Computed values

According to LDA, tetragonal HfTi$_2$N$_2$O (space group I4mm) has an electronic density of states near the Fermi level (within about 0.2 eV) of 0.466 states/eV per atom.

According to GGA-PBE, orthorhombic TeMoO$_6$ (space group Pmm2) (remark: doubtful) has an electronic density of states near the Fermi level (within about 0.2 eV) of 0.117 states/eV per atom.

At the vdW-DF-C09 level, tetragonal Sr$_2$BiNbO$_6$ (space group P4/mmm) shows an electronic density of states near the Fermi level (within about 0.2 eV) of 0.124 states/eV per atom.

At the GGA-PBE level, rhombohedral Pd$_3$Au$_3$Sn$_2$ (space group R3m) shows an electronic density of states near the Fermi level (within about 0.2 eV) of 0.443 states/eV per atom.

At the SCAN level, rhombohedral antimony (remark: doubtful) shows an electronic density of states near the Fermi level (within about 0.2 eV) of 0.059 states/eV per atom.

According to PBE+D3(BJ), trigonal PbGeAs$_2$ (space group P3m1) has an electronic density of states near the Fermi level (within about 0.2 eV) of 0.150 states/eV per atom and a mean magnitude of the group velocity on the Fermi surface of 3.682 10⁵ m/s.

At the rev-vdW-DF2 level, Hf2TiSe6 (space group P-3m1) (remark: doubtful) shows an electronic density of states near the Fermi level (within about 0.2 eV) of 0.138 states/eV per atom.

According to GGA-PBE, tetragonal YGaN$_2$ (space group P4/mmm) (lattice fixed to that of YInN$_2$) (remark: doubtful) has an electronic density of states near the Fermi level (within about 0.2 eV) of 0.171 states/eV per atom.

According to LDA (VWN), Si2SeCTe5 (space group P3m1) (at 1 GPa) (remark: doubtful) has an electronic density of states near the Fermi level (within about 0.2 eV) of 0.159 states/eV per atom.

According to LDA, NiO (space group Fm-3m) (remark: doubtful) has an electronic density of states near the Fermi level (within about 0.2 eV) of 0.891 states/eV per atom, a mean magnitude of the group velocity on the Fermi surface of 4.272 10⁵ m/s, a Hill-averaged shear modulus G$_H$ of 54.70 GPa, a Young's modulus (Voigt–Reuss–Hill average) of 153.5 GPa, a stiffness matrix element C11 of 384.9 GPa and a stiffness matrix element C12 of 205.2 GPa. Measurements on NiO (Fm-3m) find a shear modulus of 90.8 GPa (at 298 K, from the elastic constants), a Young's modulus of 231.9 GPa (single crystal, 298 K), a C11 of 271 GPa (298 K, ultrasonic) and a C12 of 125 GPa (298 K, ultrasonic).

According to revTPSS, hexagonal YRu$_3$Si$_2$ (space group P6/mmm) (-1% equibiaxial strain in (11-20)) has an electronic density of states near the Fermi level (within about 0.2 eV) of 0.874 states/eV per atom.

At the rSCAN level, rhombohedral indium(III) telluride (In$_2$Te$_3$) (space group R-3m) shows an electronic density of states near the Fermi level (within about 0.2 eV) of 0.230 states/eV per atom.

According to vdW-DF-C09, zinc-blende Sn$_{0.5}$Ge$_{0.5}$ (at 4 gigapascals) (remark: doubtful) has an electronic density of states near the Fermi level (within about 0.2 eV) of 0.019 states/eV per atom.

At the r²SCAN level, trigonal In$_2$GaAs$_2$Sb (space group P3m1) (+1.8% [1-100]/[0001] shear strain) shows an electronic density of states near the Fermi level (within about 0.2 eV) of 0.042 states/eV per atom.

According to r²SCAN, orthorhombic WTiO$_4$ (space group Cmmm) (-1% equibiaxial strain in (010)) has an electronic density of states near the Fermi level (within about 0.2 eV) of 0.587 states/eV per atom.

At the GGA-PBE level, orthorhombic ZrNbW$_2$N$_4$ (space group Pmm2) (-1% equibiaxial strain in (001)) shows an electronic density of states near the Fermi level (within about 0.2 eV) of 0.265 states/eV per atom.

According to rVV10, InB3N4 (space group P-6m2) has an electronic density of states near the Fermi level (within about 0.2 eV) of 0.086 states/eV per atom.

At the GGA-PBE level, orthorhombic HfSiCSn (space group Pmm2) (lattice fixed to that of GeSiCSn) shows an electronic density of states near the Fermi level (within about 0.2 eV) of 0.716 states/eV per atom.

According to GGA-PBE, trigonal TiVS$_4$ (space group P-3m1) (lattice fixed to that of TiSnS$_4$) (remark: doubtful) has an electronic density of states near the Fermi level (within about 0.2 eV) of 0.417 states/eV per atom and a spin polarization ratio near the Fermi energy of 79.09 %.

At the LDA level, TiVSi2 (space group Pmmm) (+2.4% shear strain between [100] and [010]) shows an electronic density of states near the Fermi level (within about 0.2 eV) of 0.680 states/eV per atom, a mean magnitude of the group velocity on the Fermi surface of 3.879 10⁵ m/s, a strain energy of 4.464 meV atom⁻¹ and a shear stress component of 4.564 GPa.

According to LDA, monoclinic Hf$_2$VPtSi$_4$ (space group Pm) has an electronic density of states near the Fermi level (within about 0.2 eV) of 0.586 states/eV per atom.

At the GGA-PBEsol level, monoclinic RhCoIr$_2$ (space group C2/m) (remark: not the ground state) shows an electronic density of states near the Fermi level (within about 0.2 eV) of 1.138 states/eV per atom, a mean magnitude of the group velocity on the Fermi surface of 3.970 10⁵ m/s, a spin polarization ratio near the Fermi energy of -8.14 % and a maximum local spin moment of 1.530 μB.

According to PBE+D3(BJ), TaPtSe2Te2 (space group P2/m) has an electronic density of states near the Fermi level (within about 0.2 eV) of 0.637 states/eV per atom.

According to AM05, orthorhombic NaLiMn$_2$S$_4$ (space group Pmm2) (remark: not the ground state) has an electronic density of states near the Fermi level (within about 0.2 eV) of 0.455 states/eV per atom, a spin polarization ratio near the Fermi energy of 58.83 % and a maximum local spin moment of 3.803 μB.

At the r²SCAN level, an isolated sheet of HfTaSe$_4$ shows an electronic density of states near the Fermi level (within about 0.2 eV) of 0.327 states/eV per atom.

According to PBE+D3(BJ), orthorhombic ordered RuBr$_{1.5}$I$_{1.5}$ (space group Amm2) (+2.4% (100) biaxial strain, out-of-plane dimension fixed) has an electronic density of states near the Fermi level (within about 0.2 eV) of 0.790 states/eV per atom, a strain energy of 2.958 meV atom⁻¹ and a ⟨σ$_∥$⟩ (tension positive) of 0.662 GPa.

According to LDA, L12 PtCu$_3$ has an electronic density of states near the Fermi level (within about 0.2 eV) of 0.425 states/eV per atom.

At the PBE+D3(BJ) level, cubic selenium (Se) (space group Pm-3m) (relaxed from R-3m) shows an electronic density of states near the Fermi level (within about 0.2 eV) of 0.477 states/eV per atom, a mean magnitude of the group velocity on the Fermi surface of 16.38 10⁵ m/s and an E − E(Pm-3m) of 0.00 meV atom⁻¹.

According to r²SCAN, half-Heusler NiMnSb (space group F-43m) has an electronic density of states near the Fermi level (within about 0.2 eV) of 0.285 states/eV per atom, a mean magnitude of the group velocity on the Fermi surface of 7.776 10⁵ m/s, a spin polarization ratio near the Fermi energy of 56.17 % and a maximum local spin moment of 3.948 μB. In the lab, it shows an ordered moment of 3.85 μB (half-Heusler, for Mn, spin moment only, XMCD sum rules).

At the GGA-PBE level, cubic Mn$_3$AlC (space group Pm-3m) shows an electronic density of states near the Fermi level (within about 0.2 eV) of 0.766 states/eV per atom, a spin polarization ratio near the Fermi energy of -42.11 % and a maximum local spin moment of 1.352 μB. Measurements on Mn3AlC (Pm-3m) find an ordered moment of 1.25 μB (perovskite type, for Mn).

At the LDA level, trigonal Ti$_2$PtS$_2$Se$_4$ (space group P3m1) (lattice fixed to that of Sn$_2$PtS$_2$Se$_4$) (remark: doubtful) shows an electronic density of states near the Fermi level (within about 0.2 eV) of 0.270 states/eV per atom.

At the LDA level, HfZrNbN3 (space group Imm2) (+1% uniaxial strain along [100]) shows an electronic density of states near the Fermi level (within about 0.2 eV) of 0.319 states/eV per atom.